Calculated properties

* N4Sr4Ti (P-43m): HSEsol magnetic moment per atom 0.00 μB per atom
* Sb2Zr (P4/nmm): r²SCAN volume per atom 24.6 Å³ per atom [expt.: Sb2Zr (Pnnm): volume = 24.13 Å³/atom (diffraction)]
* AlITe (Pnma), Be at the Al position: r²SCAN+rVV10, against HSE06's band edges acceptor level above the VBM 0.84 eV, energy separation between the deepest defect level and the nearest band edge 0.84 eV, peak emission energy Eem of the defect 1.73 eV, defect capture barrier Eb (classical) 1.67 eV
* SrCuO2 (Cmcm): r²SCAN volumetric mass density 5.34 g/cm³, signed distance to the hull of all other phases (positive above) -10 meV atom⁻¹, cohesive energy 4.78 eV/atom [expt.: density = 5.32 g/cm³ (single crystal, X-ray density)]
* Ca7Mn16SiAs16 (Cm), (11-2) surface: r²SCAN (remark: may be polar) surface energy per unit area 0.84 J m-2
* Al4In4S5Se3 (Cc): HSE calculated Eg (direct) 2.24 eV, calculated fundamental gap including spin–orbit effects 2.16 eV
* CuFeS2 (I-42d): r²SCAN largest site-resolved magnetic moment 3.37 Bohr magnetons, saturation magnetic polarisation Js 0.00 T, energy by which FM order is favored over the best competing order -391 meV per magnetic atom [expt.: ordered moment = 3.9 μB (chalcopyrite, for Fe)]
* CaIrLaSn (Pnma): r²SCAN formation energy per atom -0.61 eV/atom
* AgO3Sb (R-3c): HSE calculated band gap Eg 1.05 eV [expt.: AgO3Sb (phase not stated): band gap = 2.3 eV]
* Ru9Al7 (Pm-3m): GGA-PBEsol bulk modulus B 232 GPa
* C3Na2Sr (I4/mmm): r²SCAN volumetric mass density 3.03 g/cm³, signed distance to the hull of all other phases (positive above) 169 meV atom⁻¹, cohesive energy 4.38 eV/atom
* ordered SrTe0.5Se0.5 (R-3m), neutral missing Se atom, Se-rich: r²SCAN+rVV10 E_form 5.24 eV
* BiS2Sc (C2/c), neutral missing Bi atom, Bi-rich: r²SCAN+rVV10 E_form 0.47 eV
* Ga12O17 (P63/mmc): HSE calculated band gap Eg 3.93 eV
* Ga14N16SiTc (Cm): r²SCAN bulk modulus B 192 GPa
* Na3O4P (P213): r²SCAN volume per atom 12.4 Å³ per atom
* BaCuS2TbTe (Pnma): r²SCAN (remark: 4f moments left out) magnetic moment per atom 0.00 μB per atom
* N16YZr11 (30-2) surface (Pm): r²SCAN surface energy per unit area 1.65 J m-2
* VNi (P4/mmm): r²SCAN shear modulus 92 GPa, modulus of elasticity 243 GPa
* NaO3Tc (Pnma): r²SCAN largest site-resolved magnetic moment 0.74 Bohr magnetons, saturation magnetic polarisation Js 0.00 T, absolute spin polarisation at the Fermi level 0.00 %, energy by which FM order is favored over the best competing order -53 meV per magnetic atom
* Os2Re2YZr (021) surface (Cmc21): r²SCAN surface energy per unit area 2.59 J m-2
* Cu3O12Ta4 (R32): r²SCAN (remark: the magnetic order is undecided) largest site-resolved magnetic moment 0.29 Bohr magnetons, saturation magnetic polarisation Js 0.05 T, absolute spin polarisation at the Fermi level 100 %, energy by which FM order is favored over the best competing order 0.0 meV per magnetic atom
* cryolite-type CuF6Na3: r²SCAN+U calculated band gap Eg 2.63 eV
* Al7Sb2Te8 (P1): the study of doping limits (r²SCAN+rVV10, against HSE06's band edges) n-type doping limit below the CBM 0.69 eV, p-type Fermi-level pinning energy above the valence-band maximum 1.14 eV, lesser of the p-type doping limit above EV and the n-type doping limit below EC 0.69 eV